1. δ2-MoN, +2.25% shear deformation between [1-100] and [11-20]: DFT-PBEsol density of states within about 0.2 eV of the Fermi level 0.473 states/eV per atom, mean Fermi velocity 6.982 10⁵ m/s, energy relative to the unstrained cell 3.200 meV/atom, shear stress 4.733 GPa
2. 3R-MoTe2: rev-vdW-DF2 lowest optical phonon at the zone centre (negative if imaginary) 116.5 cm⁻¹
3. LaY3N4 (space group Cmmm): DFT-PBEsol lattice constant a 7.028 Å, lattice constant b 9.920 Å, lattice constant c 3.502 Å, density 6.280 g/cm³, mean distance to the nearest neighbour 2.455 Å, shortest distance from N to its first shell of neighbours 2.427 Å
4. InGaNSb (space group P3m1): DFT-PBEsol density of states within about 0.2 eV of the Fermi level 0.202 states/eV per atom
5. CsCl-type AuLi (space group Pm-3m): DFT-PBE formation energy -0.55 eV/atom
6. Sn4SSe2Te (space group Pmm2): DFT-PBEsol volume 26.8 Å³/atom
7. rock-salt CsCl: DFT-PBEsol density 3.402 g/cm³, mean distance to the nearest neighbour 3.451 Å, lattice constant a 6.901 Å, mean distance from the Cs site to its 6 nearest neighbours 3.451 Å [measured: density = 3.23 g/cm³ (halite type, high-temperature phase), a = 7.1 Å (rock-salt, high-temperature phase, above 445 C)]
8. HfZrSe2Te2 (space group Pm), -2% uniaxial strain parallel to [010]: DFT (LDA) density of states within about 0.2 eV of the Fermi level 0.230 states/eV per atom
9. Sb (space group Pm-3m), at 4.5 GPa: DFT (r2SCAN) lattice constant a 3.019 Å, density 7.350 g/cm³, mean distance to the nearest neighbour 3.019 Å, shortest distance from Sb to its first shell of neighbours 3.019 Å, longest distance from Sb to its first shell of neighbours 3.019 Å [measured: Sb (Pm-3m) at ambient pressure: a = 3.16 Å (diffraction); Sb (hexagonal, R-3m) at ambient pressure: density = 6.684 g/cm³ (298 K)]
10. Mg2Co3Pd3C2 (space group P-4m2): DFT-PBEsol density of states within about 0.2 eV of the Fermi level 0.572 states/eV per atom
11. Ca2TiVO6 (space group P4/mmm): DFT-PBEsol lattice constant a 3.796 Å, lattice constant c 7.614 Å, density 4.161 g/cm³, mean distance to the nearest neighbour 2.048 Å
12. K2Fe4O7 (space group P-31m): PBE+U lattice constant a 5.270 Å, lattice constant c 6.943 Å
13. AuPd3 (space group R-3m): DFT-PBE volume 16.0 Å³/atom
14. Sn5Si (space group P-3m1): DFT (r2SCAN) shear modulus (Hill average) 28.43 GPa, Young's modulus (Hill average) 71.14 GPa, elastic constant C11 91.35 GPa, elastic constant C12 28.46 GPa, elastic constant C13 22.70 GPa, elastic constant C33 98.36 GPa
15. Pd3Fe (space group I4/mmm): DFT-PBEsol (remark: doubtful: it includes the strain energy of another functional's geometry) formation energy -0.07 eV/atom [measured: Pd3Fe (Pm-3m): formation enthalpy = -63.99 kJ/mol, or -0.1658 eV/atom (high-temperature direct synthesis calorimetry)]
16. Li2AgAs (space group Cmcm): DFT-PBE bulk modulus 37 GPa
17. BaSe3 (space group P-42_1m), ε_biax = +2.25% in the (001) plane, all other strains zero: DFT (r2SCAN) energy relative to the unstrained cell 7.257 meV/atom, mean in-plane stress, positive in tension 1.773 GPa
18. AlB2-type HfB2 (space group P6/mmm): DFT-PBE density 11.14 g/cm³, mean distance to the nearest neighbour 2.049 Å, lattice constant a 3.143 Å, lattice constant c 3.487 Å, mean distance from the Hf site to its 12 nearest neighbours 2.517 Å [measured: density = 11.2 g/cm³ (hexagonal, theoretical density), a = 3.142, c = 3.474 Å (C32, Hf-rich)]
19. MgSiN2 (space group R-3m): DFT-PBEsol volume 8.4 Å³/atom
20. Hf2SnSiO8 (space group I-4m2): r²SCAN+rVV10 (remark: doubtful: it includes the strain energy of another functional's geometry) formation energy -3.10 eV/atom
21. TaWMo2N2 (space group P2_1/m), -3% uniaxial strain parallel to [100]: DFT-PBEsol lattice constant a 5.906 Å, lattice constant b 3.084 Å, lattice constant c 7.803 Å, density 13.66 g/cm³, mean distance to the nearest neighbour 2.140 Å, shortest distance from W to its first shell of neighbours 2.142 Å
22. Mg6ZnO7 (space group R-3m), (10-10) biaxial strain, ε = -1.5%: DFT-PBEsol lattice constant a 2.992 Å, lattice constant c 50.34 Å, density 4.175 g/cm³, mean distance to the nearest neighbour 2.080 Å, shortest distance from Mg to its first shell of neighbours 2.069 Å, longest distance from Mg to its first shell of neighbours 2.115 Å
23. TiNb2Mo3N6 (space group P3m1), +4.5% shear deformation between [11-20] and [1-100]: DFT (r2SCAN) density of states within about 0.4 eV of the Fermi level 0.419 states/eV per atom, energy relative to the unstrained cell 9.470 meV/atom, shear stress 7.059 GPa
24. Y2GeSiO7 (space group Cm), (010) biaxial strain, ε = +0.75%: LAK calculated smallest direct gap 4.934 eV
25. AgSn2 (space group P6/mmm), under an applied pressure of 6 GPa: DFT (r2SCAN) volume 22.3 Å³/atom
26. Ti4Al2CP (space group P-3m1): MACE-MPA-0 (machine-learned potential) (remark: without LO-TO splitting) highest zone-center phonon 509 cm-1
27. MoSTe (space group R3m), (0001) biaxial strain, ε = -1.6%: rev-vdW-DF2 calculated band gap 0.52 eV
28. FeNiO2 (space group C2/m): DFT-PBE (remark: doubtful) density of states within about 0.4 eV of the Fermi level 0.708 states/eV per atom
29. Sr2CoVO6 (space group P4/mmm), under an applied pressure of 8 GPa: DFT-PBEsol (remark: doubtful) magnetic moment 0.18 μB/atom
30. TiCo6Ge3Si3 (space group P-6m2), under an applied pressure of 6 GPa: DFT (r2SCAN) magnetic moment 0.08 μB/atom
31. MgAg4Cd2Sn (space group R-3m), -1.5% uniaxial strain along [0001]: DFT-PBE volume 19.9 Å³/atom
32. GeBrI, freestanding sheet, isotropic in-plane strain of +1%: DFT-PBEsol mean distance to the nearest neighbour 2.868 Å, height between the outermost atoms 3.276 Å, shortest distance from I to its first shell of neighbours 2.975 Å, longest distance from I to its first shell of neighbours 2.975 Å